Calculated properties

| Formula | Functional | V/N [Å³ per atom] | experiment |
|---|---|---|---|
| NiAs-type PtPb | PET-OMat-S (machine-learned potential) | 23 | volume 21.49 Å³/atom (diffraction) |